First-principles data

L10 NiFe [P4/mmm], -2% biaxial strain in the (001) plane | PBEsol | frequency of the lowest Γ-point optical mode (negative values denote imaginary frequencies) 210.5 cm-1
ordered Zn0.25Cd0.75Te [#215], -2.4% uniaxial strain parallel to [110] | LDA | frequency of the lowest Γ-point optical mode (negative values denote imaginary frequencies) 32.95 cm-1
Sn4SSe2Te [Pmm2] | WC | frequency of the lowest Γ-point optical mode (negative values denote imaginary frequencies) -61.66 cm-1
cubic NbO3Sr, -0.5% uniaxial strain parallel to [110] | PET-OMAD-S (machine-learned potential) | frequency of the lowest Γ-point optical mode (negative values denote imaginary frequencies) 73.84 cm-1
GeHfO16Zr6 [#5] | MACE-MPA-0 (machine-learned potential) | frequency of the lowest Γ-point optical mode (negative values denote imaginary frequencies) 63.18 cm-1
OTeV [#65] | PET-OMat-S (machine-learned potential) | frequency of the lowest Γ-point optical mode (negative values denote imaginary frequencies) 69.58 cm-1
CaSi [Cmcm], on the lattice of SrSi | PBE | frequency of the lowest Γ-point optical mode (negative values denote imaginary frequencies) 107.8 cm-1
HfO6PbSr2 [#123] | SevenNet-0 (machine-learned potential) | frequency of the lowest Γ-point optical mode (negative values denote imaginary frequencies) -88.57 cm-1
Al2BGaN4 [#8] | MACE-MPA-0 (machine-learned potential) | frequency of the lowest Γ-point optical mode (negative values denote imaginary frequencies) -135.1 cm-1
ordered CuIn0.5Al0.5O2 [#164], +3.6% uniaxial strain parallel to [1-100] | LDA | frequency of the lowest Γ-point optical mode (negative values denote imaginary frequencies) 39.81 cm-1
Ag3Bi2Cu3 [#25] | PET-OMat-S (machine-learned potential) | frequency of the lowest Γ-point optical mode (negative values denote imaginary frequencies) 44.15 cm-1
1T-PtS2 | GFN1-xTB (tight binding) | frequency of the lowest Γ-point optical mode (negative values denote imaginary frequencies) -243.5 cm-1
GePbSe4Zn [#82] | PET-MAD-S 1.6+D3(BJ) (machine-learned potential) | frequency of the lowest Γ-point optical mode (negative values denote imaginary frequencies) 39.00 cm-1
Al3As2P [#44] | SevenNet-0 (machine-learned potential) | frequency of the lowest Γ-point optical mode (negative values denote imaginary frequencies) 105.4 cm-1
Cs2I6Sn [#225] | r²SCAN | frequency of the lowest Γ-point optical mode (negative values denote imaginary frequencies) 11.82 cm-1
AgBiClP, nanosheet | PBEsol | frequency of the lowest Γ-point optical mode (negative values denote imaginary frequencies) 43.86 cm-1
MnFe [P4/mmm], +2.4% uniaxial strain along [001] | MEAM (force field) | frequency of the lowest Γ-point optical mode (negative values denote imaginary frequencies) 130.9 cm-1
Ga2InO6Sc [#164] | SevenNet-l3i5 (machine-learned potential) | frequency of the lowest Γ-point optical mode (negative values denote imaginary frequencies) 93.40 cm-1
MnSb2V [#164] | SevenNet-0 (machine-learned potential) | frequency of the lowest Γ-point optical mode (negative values denote imaginary frequencies) 105.5 cm-1
wurtzite InAs [P63mc] | PET-OMAD-S (machine-learned potential) | frequency of the lowest Γ-point optical mode (negative values denote imaginary frequencies) 40.24 cm-1
As2CaCd2 [#164], -1.5% (0001) biaxial strain | WC | frequency of the lowest Γ-point optical mode (negative values denote imaginary frequencies) 70.18 cm-1
Sn2Si3 [Cm], +1% biaxial strain in the (001) plane | SevenNet-0 (machine-learned potential) | frequency of the lowest Γ-point optical mode (negative values denote imaginary frequencies) 48.39 cm-1
VGa2 [P6422] | PBEsol | frequency of the lowest Γ-point optical mode (negative values denote imaginary frequencies) 34.76 cm-1
AsGaIn2Sb2 [#156] | PET-OMat-S (machine-learned potential) | frequency of the lowest Γ-point optical mode (negative values denote imaginary frequencies) 31.93 cm-1
CuAu-I Al0.5In0.5As | PET-OMAD-S (machine-learned potential) | frequency of the lowest Γ-point optical mode (negative values denote imaginary frequencies) 61.19 cm-1
Fe3Mn [#65] | SevenNet-l3i5 (machine-learned potential) | frequency of the lowest Γ-point optical mode (negative values denote imaginary frequencies) -130.4 cm-1
cubic Ba2BiO6Ta, -1.5% uniaxial strain parallel to [001] | PBE | frequency of the lowest Γ-point optical mode (negative values denote imaginary frequencies) -142.2 cm-1
Ba2HgZnO4 [P4/mmm], -2% biaxial strain in the (001) plane | PBE | frequency of the lowest Γ-point optical mode (negative values denote imaginary frequencies) 54.29 cm-1
scheelite GeO4Th | r²SCAN | frequency of the lowest Γ-point optical mode (negative values denote imaginary frequencies) 111.9 cm-1 | mean high-frequency relative permittivity 4.111 | isotropically averaged refractive index n(λ → ∞) 2.028 | Δn (ne − no) 0.000; vs observed: GeO4Th (I41/amd): refractive index 1.954 (at 589 nm, along c, polarizing microscope)
Al3O6Sc [#146], +3.6% uniaxial strain parallel to [0001] | MACE-MPA-0 (machine-learned potential) | frequency of the lowest Γ-point optical mode (negative values denote imaginary frequencies) 217.8 cm-1
As2Mg4Se [#123] | PET-OMat-S (machine-learned potential) | frequency of the lowest Γ-point optical mode (negative values denote imaginary frequencies) 46.40 cm-1
ordered Cd0.5Zn0.5Se0.5Te0.5 [#156], +0.5% (0001) biaxial strain | Stillinger-Weber (force field) | frequency of the lowest Γ-point optical mode (negative values denote imaginary frequencies) 68.97 cm-1